Sn3SiGe4 in Cm (at 0.5 GPa) was studied in PET-OMAD-S (machine-learned potential) (remark: without LO-TO splitting), where its highest Γ-point phonon frequency equals 331 cm^-1.

When unstrained WSe2 (P63/mmc) is measured, the highest zone-centre phonon is 310 cm⁻¹ (resonant Raman scattering). 2H-WSe2 in P63/mmc (+1.5% uniaxial strain along [11-20]) was studied in r2SCAN+D3(BJ) (remark: without LO-TO splitting), where its highest Γ-point phonon frequency equals 309 cm^-1.

Al3 Ga2 In1 Sb6 in P3m1 was studied in PBEsol (remark: without LO-TO splitting), where its highest Γ-point phonon frequency equals 317 cm^-1.

Ca1 F6 Ge1 in Fm$\bar{3}$m was studied in SevenNet-0 (machine-learned potential) (remark: without LO-TO splitting), where its highest Γ-point phonon frequency equals 631 cm^-1.

Within r²SCAN, Au3 Pd1 Zn4 in P4/mmm (remark: without LO-TO splitting) is found to have a highest Γ-point phonon frequency of 177 cm^-1.

Within GFN1-xTB (tight binding), anti-CdI2-type Ti2O in P-3m1 (+4.5% shear strain between [11-20] and [1-100]) (remark: without LO-TO splitting) is found to have a highest Γ-point phonon frequency of 345 cm^-1.

Within r²SCAN, La1 Rh1 Si1 in P4/nmm (on the lattice of CaRhSi) (remark: without LO-TO splitting) is found to have a highest Γ-point phonon frequency of 351 cm^-1.

Measurements on unstrained TiO2 (anatase, I41/amd) find a highest zone-centre phonon of 639 cm⁻¹ (powder, Raman). Within PBEsol, anatase TiO2 in I41/amd (-0.8% biaxial strain in the (001) plane) (remark: without LO-TO splitting) is found to have a highest Γ-point phonon frequency of 641 cm^-1.

Within PBEsol, VRuNiAu in Pmmm (on the lattice of VRuPtAu) (remark: without LO-TO splitting) is found to have a highest Γ-point phonon frequency of 205 cm^-1.

Pb3 Se1 Te4 Zn2 in R3m was studied in PET-OMAD-S (machine-learned potential) (remark: without LO-TO splitting), where its highest Γ-point phonon frequency equals 140 cm^-1.

CdZnSSe in P3m1 was studied in PBEsol (remark: without LO-TO splitting), where its highest Γ-point phonon frequency equals 323 cm^-1.

Within r²SCAN, Al1 Au1 S3 Sr1 in Cmcm (remark: without LO-TO splitting) is found to have a highest Γ-point phonon frequency of 403 cm^-1.

Ta2Si3C5 in P3m1 (-2.25% uniaxial strain along [0001]) was studied in r²SCAN (remark: without LO-TO splitting), where its highest Γ-point phonon frequency equals 851 cm^-1.

Se1 Te7 Zn8 in P3m1 (-1% biaxial strain in the (10-10) plane) was studied in Stillinger-Weber (force field) (remark: without LO-TO splitting), where its highest Γ-point phonon frequency equals 306 cm^-1.

Cd1 P1 S2 Se1 in C2/m was studied in LDA (remark: without LO-TO splitting), where its highest Γ-point phonon frequency equals 559 cm^-1.

Ge1 Se4 Sr2 in P2$_{1}$/m (on the lattice of Sr2GeS4) was studied in r²SCAN (remark: without LO-TO splitting), where its highest Γ-point phonon frequency equals 317 cm^-1.

Within PBEsol, Al6 Co1 Zn2 in P$\bar{6}$2m (remark: without LO-TO splitting) is found to have a highest Γ-point phonon frequency of 330 cm^-1.

SiN2 in Pa-3 (-1% uniaxial strain along [111]) was studied in N12 (remark: without LO-TO splitting), where its highest Γ-point phonon frequency equals 1039 cm^-1.

MoNiCu2 in P4mm was studied in HSE06 (remark: without LO-TO splitting), where its highest Γ-point phonon frequency equals 265 cm^-1.

Ge4PbC3 in P3m1 was studied in MACE-MPA-0 (machine-learned potential) (remark: without LO-TO splitting), where its highest Γ-point phonon frequency equals 617 cm^-1.

Within HSE06, Al4 Ge1 O10 Ti1 in Amm2 (remark: without LO-TO splitting) is found to have a highest Γ-point phonon frequency of 912 cm^-1.

Rh4 Ta3 V1 in I4/mmm was studied in PET-OMat-S (machine-learned potential) (remark: without LO-TO splitting), where its highest Γ-point phonon frequency equals 216 cm^-1.

Within r²SCAN, Br2 Cl2 Cs2 Pt1 in Pmm2 (-1% biaxial strain in the (001) plane) (remark: without LO-TO splitting) is found to have a highest Γ-point phonon frequency of 302 cm^-1.

CuAu-I GaAlAs$_{2}$ (at 1 GPa) was studied in PBEsol (remark: without LO-TO splitting), where its highest Γ-point phonon frequency equals 373 cm^-1.